Computed values

At the DFT (r2SCAN) level, C4 Hf3 W1 (P4/mmm, no. 123) shows an average DOS within approximately ±0.4 eV of the Fermi level of 0.309 states/eV per atom.
According to HSE06@PBE, the (100) surface plane of ordered In<sub>0.5</sub>Ga<sub>0.5</sub>N (Pmn2<sub>1</sub>, no. 31) (6.8 Å film) has a theoretical band gap E<sub>g</sub> of 1.79 eV. When In0.5Ga0.5N (alloy, wurtzite, P63mc) is measured, the band gap is 1.75 eV (film, 295 K, optical absorption).
At the BLYP level, Co1 Fe2 Ni1 (P4/mmm, no. 123) shows an average DOS within approximately ±0.2 eV of the Fermi level of 1.105 states/eV per atom, a mean magnitude of the group velocity on the Fermi surface of 2.489 10⁵ m/s, an electron spin polarization in an energy window around E<sub>F</sub> of -76.69 % and a maximum site-projected spin moment of 2.670 μB.
According to DFT (PBEsol), a neutral vacancy on the nitrogen sublattice (V<sub>N</sub>) (next to 3 Hf and 1 Zr) in a sheet of Cl2 Hf1 N2 Zr1 (24-atom cell, from the pure elements) has a formation energy of 3.46 eV.
At the DFT (r2SCAN) level, a neutral vacancy on the nitrogen sublattice (V<sub>N</sub>) (site 2 of 3) in Al5 As3 Ga1 N3 (P3m1, no. 156) (48-atom cell) shows an average outward relaxation of the first-neighbor shell around the defect of -0.074 Å and a largest displacement magnitude among host-lattice atoms of 0.578 Å.
At the PBE+D3(BJ) level, Re1 Se4 W1 (Cm, no. 8) shows an a of 13.00 Å, a unit-cell parameter b of 3.239 Å, a unit-cell edge length c of 5.694 Å, a mass density of 9.618 g/cm3, a mean nearest-neighbour distance of 2.516 Å and a lattice parameter β (conventional cell) of 98.94 deg.
According to DFT (PBEsol), a neutral vacancy on the zinc sublattice (V<sub>Zn</sub>) in ordered Mg<sub>0.75</sub>Zn<sub>0.25</sub>O (Pm-3m, no. 221) (32-atom cell) (remark: doubtful: the moment doesn't fit the electron count, so bands are partly filled on this k-mesh) has a net μ<sub>spin</sub> per cell of 1.71 μB and a maximum site-projected spin moment of 0.118 μB.
According to DFT (r2SCAN), the neutral germanium self-interstitial (Ge<sub>i</sub>) in C1 Ge2 Si3 (Cm, no. 8) (36-atom cell, from the pure elements) (remark: doubtful: it includes the strain energy of another functional's geometry) has a formation energy of 2.56 eV.
At the DFT (LDA) level, the (001) surface plane of Ni3 Sn4 (C2/m, no. 12) (5.0 Å film) shows an electron work function of 4.63 eV.
According to DFT (PBE), the (110) surface plane of Cu1 Ir1 Ni2 (Pmmm, no. 47) (8.5 Å film) has a theoretical band gap E<sub>g</sub> of 0.00 eV.
According to DFT (LDA), the (010) surface plane of O4 Ru1 V1 (Cmmm, no. 65) (6.6 Å film) has an electron work function of 6.42 eV.
At the DFT (PBE) level, a (11-20)-cut slab of lithium selenogallate (about 8 Å thick (on the ordered crystal's own axes)) shows a theoretical lowest direct bandgap of 1.349 eV.
At the RPBE level, HfZrWMo3 (R3m) shows an average DOS within approximately ±0.4 eV of the Fermi level of 0.551 states/eV per atom.
At the DFT (PBEsol) level, the (100) surface of Nd2CuO4 (I4/mmm) (3.9 Å film) shows a total magnetic moment per atom of 0.71 μB per atom.
At the DFT (LDA) level, substitutional zinc (Zn<sub>Ni</sub>) in nickel (I4/mmm, no. 139) (under +1.5% of biaxial strain in the (001) plane, 12.5% Zn) shows an average DOS within approximately ±0.4 eV of the Fermi level of 1.392 states/eV per atom, an electron spin polarization in an energy window around E<sub>F</sub> of -43.78 %, a net μ<sub>spin</sub> per cell of 3.079 μB and a maximum site-projected spin moment of 0.491 μB.
At the DFT (PBEsol) level, SrAl2Si2 (P-3m1) shows a volume per atom of 22.2 Å³/atom.
At the DFT (PBEsol) level, CuAu-ordered GaAs<sub>0.5</sub>P<sub>0.5</sub> (P-4m2, no. 115) shows a modulus of rigidity (Hill average) of 48.09 GPa, an aggregate Young's modulus Y (VRH) of 119.5 GPa, an alloy formation enthalpy from the F-43m parent compounds GaP and GaAs of 8.329 meV per atom, a Poisson's ratio from the Hill-averaged bulk and shear moduli of 0.242, an isotropic aggregate V<sub>P</sub> of 5.439 km/s and an aggregate shear-wave velocity V<sub>S</sub> of 3.174 km/s.
At the DFT (PBEsol) level, the (100) surface plane of La1 Mn1 Si1 (P4/nmm, no. 129) (8.0 Å film) shows a total magnetic moment per atom of 0.36 μB per atom.
At the HSEsol level, the (11-20) surface plane of As2 Ga3 Sb1 (P3m1, no. 156) (8.4 Å film) shows an EA of 3.84 eV.
According to DFT (PBEsol), a freestanding sheet of gallium(II) selenide has an ionization potential (IP) of 5.84 eV.
According to SevenNet-0 (machine-learned potential), TaCu (R-3m) has a volume per atom of 15.8 Å³/atom.
At the DFT (LDA) level, the (0001) surface plane of Al1 Ga1 O3 (R-3, no. 148) (13.3 Å film) shows an EA of 3.32 eV.
At the vdW-DF-cx level, a neutral gallium-on-copper antisite (Ga<sub>Cu</sub>) (site 1 of 2) in Cu6 Ga1 Sn1 (P-6m2, no. 187) (24-atom cell, from the pure elements) (remark: doubtful: it includes the strain energy of another functional's geometry) shows a formation energy of 0.18 eV.
At the vdW-DF-cx level, the (10-10) surface of TiMoN2 (P-3m1) (7.4 Å film) (remark: doubtful: it includes the strain energy of another functional's geometry) shows a surface formation energy of 2.61 J/m².
At the r²SCAN+D3(BJ) level, a freestanding sheet of Br2 Nb1 S1 Se1 (C2/m, no. 12) (2 layers) (remark: doubtful) shows a reciprocal of the direction-averaged inverse hole effective mass of 3.692 m0.
According to DFT (PBE), the (11-20) surface of MgFeB4 (P6/mmm) (9.0 Å film) has a surface formation energy of 1.76 J/m².
According to DFT (PBE), the (100) surface plane of As2 Cu1 (Pnnm, no. 58) (9.5 Å film) has a surface formation energy of 0.74 J/m².
According to DFT (PBEsol), the (001) surface plane of beta-gallia (C2/m, no. 12) (5.6 Å film) has an ionization potential (IP) of 6.82 eV.
At the PET-OMat-S+D3(BJ) (machine-learned potential) level, a freestanding sheet of Bi1 Sb1 Se1 Te2 (R3m, no. 160) (3 layers) shows a cleaving energy of 0.41 J/m².
At the DFT (PBE) level, ordered Sn<sub>0.25</sub>Ge<sub>0.75</sub> (R3m, no. 160) (remark: doubtful: it includes the strain energy of another functional's geometry) shows an E<sub>form</sub> of 0.05 eV atom⁻¹.
At the PW91 level, the (111) surface plane of cubic strontium chloride (8.0 Å film) shows a theoretical lowest direct bandgap of 5.564 eV. As measured, bulk SrCl2 (Fm-3m) has a band gap of 7.5 eV.
At the DFT (PBE) level, the (110) surface of Ru2HgSi (P4/mmm) (8.3 Å film) (remark: doubtful: it includes the strain energy of another functional's geometry) shows a surface formation energy of 1.33 J/m².